Benchmark for SrGa2B2O7 (Cmcm)

Volume
- calculated, r2SCAN+rVV10: 11.48 Å³/atom
- calculated, r²SCAN: 11.65 Å³/atom
- calculated, HSE06: 11.76 Å³/atom
- calculated, r2SCANh: 11.57 Å³/atom
- measured: 11.67 Å³/atom (diffraction)